Computed values

At the MACE-MPA-0 (machine-learned potential) level, ceria (CeO2) shows a volume of 14 Å³ per atom. Measurements on it find a volume of 13.20 Å³/atom (diffraction).
At the r2SCAN+rVV10 level, Pb4Sb2S5Te2 (No. 166) (-1.6% axial strain in the [1-100] direction) shows a volume of 28 Å³ per atom.
At the DFT (PBEsol) level, SmYAu2Bi4 (No. 99) shows a volume of 26 Å³ per atom.
At the CHGNet 0.3.0+D3(BJ) (machine-learned potential) level, Sb2S3 (Pnma) (-1.5% uniaxial strain along [010]) shows a volume of 22 Å³ per atom. Experimentally, unstrained Sb2S3 (Pnma) has a volume of 24.37 Å³/atom (diffraction).
According to DFT (PBEsol), BaPbZrHfO6 (Pmm2) has a volume of 14 Å³ per atom.
According to CHGNet 0.3.0 (machine-learned potential), CaF2-type NiSi2 (+3% isotropic strain within the (111) plane) has a volume of 13 Å³ per atom. Experimentally, unstrained NiSi2 (Fm-3m) has a volume of 13.17 Å³/atom (diffraction).
According to DFT (PBE), C5Si7 (P3m1) has a volume of 12 Å³ per atom.
According to DFT (PBE), ordered Sn0.5Ge0.5 (No. 186) has a volume of 30 Å³ per atom.
At the DFT (PBE) level, AlTaO4 (C2/m) shows a volume of 12 Å³ per atom. In experiments on AlTaO4 (C2/m), the volume is 11.73 Å³/atom (diffraction).
According to MACE-MPA-0 (machine-learned potential), hexagonal close-packed Ni (-1.6% axial strain in the [1-100] direction) has a volume of 11 Å³ per atom. As measured, unstrained Ni (Fm-3m) has a volume of 10.94 Å³/atom (diffraction).
According to r2SCAN meta-GGA, ordered Sn1.5Ge1.5As4 (No. 166) (P = 2 GPa) has a volume of 24 Å³ per atom.
According to DFT (PBE), In5NAs4 (No. 160) has a volume of 27 Å³ per atom.
At the MACE-MPA-0 (machine-learned potential) level, K3ClI2 (No. 164) (+1.2% isotropic strain within the (11-20) plane) shows a volume of 42 Å³ per atom.
At the DFT (PBE) level, Cd7S6Se (No. 160) (-0.5% isotropic strain within the (0001) plane) shows a volume of 26 Å³ per atom.
At the DFT (PBE) level, CoAuCu (No. 156) shows a volume of 14 Å³ per atom.
At the rSCAN level, ordered Sn0.25Ge0.25Si0.5O2 (No. 47) (+0.8% axial strain in the [010] direction) shows a volume of 9 Å³ per atom.
At the DFT (PBE) level, NbWMoC3 (No. 187) (P-6m2-type order, 14% pairs of dissimilar atoms) shows a volume of 11 Å³ per atom.
At the PET-OMat-S (machine-learned potential) level, ordered NiGe0.25Si0.75 (No. 6) (P = 8 GPa) shows a volume of 12 Å³ per atom.
At the DFT (PBE) level, Mn2Pt2GaBi (No. 160) (ferromagnetic (10-10) sheets with alternating magnetization) shows a volume of 20 Å³ per atom.
According to GFN1-xTB (tight binding), W3VS8 (No. 25) has a volume of 17 Å³ per atom.
According to r2SCAN meta-GGA, ordered In0.75Ga0.25Te0.875S0.125 (No. 38) (-1% axial strain in the [100] direction) has a volume of 31 Å³ per atom.
According to MACE-MPA-0 (machine-learned potential), ordered BaZr0.5Ti0.5O3 (No. 225) has a volume of 14 Å³ per atom.
According to RPBE, rutile TaO2 (No. 136) has a volume of 12 Å³ per atom. Experimentally, TaO2 (I41/a) has a volume of 11.31 Å³/atom (diffraction).
According to DFT-LDA, A15-type V3Ge (-3% isotropic strain within the (001) plane) has a volume of 12 Å³ per atom. In the lab, unstrained V3Ge (Pm-3n) shows a volume of 13.55 Å³/atom (diffraction).
At the DFT (PBE) level, AgCu5Sn2 (Pm) shows a volume of 16 Å³ per atom.
At the GFN1-xTB (tight binding) level, simple cubic Ge (No. 221) shows a volume of 20 Å³ per atom. As measured, Ge (Fd-3m) has a volume of 22.64 Å³/atom (298 K, diffraction).
At the DFT (PBEsol) level, WTi4C5 (No. 166) (-2.25% isotropic strain within the (0001) plane) shows a volume of 10 Å³ per atom.
At the r2SCAN meta-GGA level, rock-salt CdTe (Fm-3m) shows a volume of 28 Å³ per atom. As measured, CdTe (F-43m) has a volume of 34.01 Å³/atom (diffraction).
According to DFT (PBEsol), TaNiAl2 (No. 139) has a volume of 14 Å³ per atom.
According to SevenNet-l3i5 (machine-learned potential), YLu2F9 (No. 164) (+2% axial strain in the [11-20] direction) has a volume of 14 Å³ per atom.
According to MACE-MPA-0 (machine-learned potential), La3AgAu2O6 (No. 12) has a volume of 20 Å³ per atom.
At the Tersoff (force field) level, ordered Si0.5Ge0.5 (No. 156) (-1% isotropic strain within the (10-10) plane) shows a volume of 21 Å³ per atom.